DFT results

Calculations on the Nb_Ta defect in HfTaSnSe₆ [P3m1] (substitution level 1/4) with r²SCAN+D3(BJ) yield a lattice parameter a of 3.692 Å, a unit-cell parameter c of 18.65 Å, a mean distance between the dopant and its 6 nearest neighbours of 2.648 Å and a ΔV/V (per-atom volumes) of 0.016 %.
With r²SCAN, we obtain for the Sn_Sb defect (site 2 of 2) in ordered In₀.₂Al₀.₈P₀.₆Sb₀.₄ [Cm] (substitution level 1/6) a lattice parameter a of 13.60 Å, a cell parameter along the b axis of 4.066 Å, a unit-cell parameter c of 10.18 Å, a mean distance between the dopant and its 4 nearest neighbours of 2.666 Å and a ΔV/V (per-atom volumes) of 0.019 %.
With r²SCAN, we obtain for the Nb_Zr defect in CaY₂ZrP₄ [P2/m] (substitution level 1/4) a lattice parameter a of 6.783 Å, a cell parameter along the b axis of 3.934 Å, a unit-cell parameter c of 6.875 Å, a mean distance between the dopant and its 6 nearest neighbours of 2.646 Å and a ΔV/V (per-atom volumes) of -1.248 %.
Calculations on RhPdCu₆ [P4/mmm] with r²SCAN yield a lattice parameter a of 3.649 Å and a unit-cell parameter c of 7.371 Å.
Calculations on Ga₂Al₄N₃P₃ [P3m1] with r²SCAN yield a lattice parameter a of 3.500 Å and a unit-cell parameter c of 17.12 Å.
With r²SCAN, we obtain for the Co_Fe defect in rhombohedral bismuth iron oxide (substitution level 1/6) a lattice parameter a of 5.564 Å, a unit-cell parameter c of 13.80 Å, a mean distance between the dopant and its 6 nearest neighbours of 2.029 Å and a ΔV/V (per-atom volumes) of -0.582 %.
With r²SCAN, we obtain for the Si_Ni defect in LaNiO₃ [R3̄c] (substitution level 1/8) a lattice parameter a of 5.452 Å, a unit-cell parameter c of 13.08 Å, a mean distance between the dopant and its 6 nearest neighbours of 1.801 Å and a ΔV/V (per-atom volumes) of 0.919 %.
Calculations on CaLaAuSn [F4̄3m] with r²SCAN yield a lattice parameter a of 7.636 Å.
With r²SCAN, we obtain for the Zn_Sn defect in YRh₂Sn [P4/mmm] (substitution level 1/8) a lattice parameter a of 4.459 Å, a unit-cell parameter c of 3.590 Å, a mean distance between the dopant and its 12 nearest neighbours of 2.923 Å and a ΔV/V (per-atom volumes) of -1.397 %.
With r²SCAN, we obtain for the Li_Sn defect in copper zinc tin selenide (Cu₂ZnSnSe₄) [I4̄2m] (substitution level 1/4) a lattice parameter a of 5.634 Å, a unit-cell parameter c of 11.46 Å, a mean distance between the dopant and its 4 nearest neighbours of 2.470 Å and a ΔV/V (per-atom volumes) of -1.653 %.
With r²SCAN, we obtain for CaFeGe2O6 [C2/c] a lattice parameter a of 10.20 Å, a cell parameter along the b axis of 9.003 Å, a unit-cell parameter c of 5.407 Å, a D_calc of 4.640 g cm⁻³, an average nearest-neighbour interatomic distance of 1.836 Å and an interaxial angle β in the conventional cell of 103.5 °. When it is measured, a = 10.178, b = 9.055, c = 5.432 Å (295 K, neutron powder diffraction, on the paper's own axes).
Calculations on a vanadium substitutional on Ti in TiNb₂Mo₅ [I4/mmm] (substitution level 1/4) with r²SCAN yield a lattice parameter a of 6.359 Å, a unit-cell parameter c of 6.356 Å, a mean distance between the dopant and its 8 nearest neighbours of 2.722 Å and a ΔV/V (per-atom volumes) of -0.427 %.